Computed values

Q: What does r²SCAN give for tetragonal Al2BP2As in No. 119 ((001)-plane biaxial strain: -0.8%)?
A: The calculated band gap Eg is 1.01 eV.

Task: estimate the r²SCAN result for CrSn2 in I4/mmm.
Answer: average volume per atom 18.5 A^3/atom
In experiments on CrSn2 (Fddd), the volume is 19.68 Å³/atom (diffraction).

Q: What does r2SCAN+SOC give for rhombohedral ordered LaIn0.75Ga0.25 in No. 166?
A: The enthalpy of formation is -0.64 eV atom⁻¹.

Q: What does HSE give for Be2SeTe in I-42d?
A: The calculated direct gap Eg,dir is 2.973 eV.

Task: estimate the PET-OMat-S (machine-learned potential) result for trigonal ordered In0.5Al0.5As0.5Sb0.5 in No. 156.
Answer: enthalpy of formation -0.21 eV atom⁻¹

Task: estimate the r²SCAN result for tetragonal PbGe7 in No. 121 (remark: without LO-TO splitting).
Answer: top zone-centre optical mode 279 cm^-1

Task: estimate the r²SCAN result for tetragonal ordered Cd0.2Mg0.8O in No. 119 (under +6.75% shear between [001] and [100]).
Answer: ⟨dNN⟩ 1.993 Å, d_min(Mg–first shell) 1.969 Å and longest Mg bond length in the first coordination shell 1.999 Å

Q: What does GGA-PBEsol give for rhombohedral GaAl2BAs4 in No. 160?
A: The Debye temperature from elastic constants is 385.1 K.

Q: What does HSE give for rhombohedral Ga3Al2N4P in No. 160 ((10-10)-plane biaxial strain: -1%)?
A: The electronic density of states near the Fermi level (within about 0.2 eV) is 0.043 states/eV per atom, the strain-induced change in total energy is 2.818 meV per atom and the mean in-plane stress σ∥ (positive = tensile) is -3.556 GPa.

Q: What does r²SCAN give for BiNbO4 in Cmc21 (+2.25% uniaxial strain along [010])?
A: The longest Bi bond length in the first coordination shell is 2.844 Å and the average Poisson strain is -0.206 %.

Task: estimate the r²SCAN result for rhombohedral GaBiTe2 in No. 166 (remark: doubtful).
Answer: hole effective mass (harmonic mean over directions) 0.053 m_0

Q: What does DFT-LDA give for monoclinic LaPbO2Cl in No. 11 (remark: doubtful: it includes the strain energy of another functional's geometry)?
A: The enthalpy of formation is -2.61 eV atom⁻¹.

Task: estimate the r2SCAN+SOC result for rhombohedral Mo2CGe in No. 160 (fixed V2CGe cell).
Answer: electronic density of states near the Fermi level (within about 0.2 eV) 0.510 states/eV per atom and Fermi-surface average of vF 5.211 10⁵ m/s

Task: estimate the HSE result for orthorhombic Y3SeP2 in No. 71.
Answer: average volume per atom 23.0 A^3/atom

Q: What does GGA-PBEsol give for trigonal TaWN in No. 157 (fixed TaNbN cell)?
A: The electronic density of states near the Fermi level (within about 0.2 eV) is 0.504 states/eV per atom.

Task: estimate the HSE result for cubic AgCr4NiTe8 in No. 216 (remark: doubtful).
Answer: magnetic moment 0.74 Bohr magnetons per atom

Task: estimate the HSE result for cubic NiAl2 in No. 225.
Answer: average volume per atom 14.9 A^3/atom

Task: estimate the WC result for orthorhombic Ti3Mo in No. 38 (remark: doubtful: it includes the strain energy of another functional's geometry).
Answer: enthalpy of formation -0.01 eV atom⁻¹

Q: What does vdW-DF3-opt1 give for hexagonal caesium magnesium chloride in No. 194?
A: The average volume per atom is 26.8 A^3/atom.

Task: estimate the r²SCAN result for Rb2MgI3Cl in Immm.
Answer: lowest optical phonon frequency at Γ (imaginary shown as negative) 29.60 cm^-1, average ε∞ 3.032 and static refractive index n(0) averaged over directions 1.741

Task: estimate the PBEsol+D3(BJ) result for tetragonal Cs3RbTeHI in No. 107.
Answer: calculated band gap Eg 2.21 eV

Task: estimate the HSE result for orthorhombic ruthenium monosilicide (RuSi) in No. 62 (fixed PtSi cell).
Answer: lowest optical phonon frequency at Γ (imaginary shown as negative) 98.09 cm^-1

Q: What does r²SCAN give for Sc3VRu4 in P4/mmm?
A: The electronic density of states near the Fermi level (within about 0.2 eV) is 0.424 states/eV per atom.

Q: What does r²SCAN give for orthorhombic ordered Mg0.5Hg0.25Zn0.25Te in No. 25 ((100)-plane biaxial strain: -0.8%)?
A: The longest Mg bond length in the first coordination shell is 2.783 Å and the (100) out-of-plane strain is 0.689 %.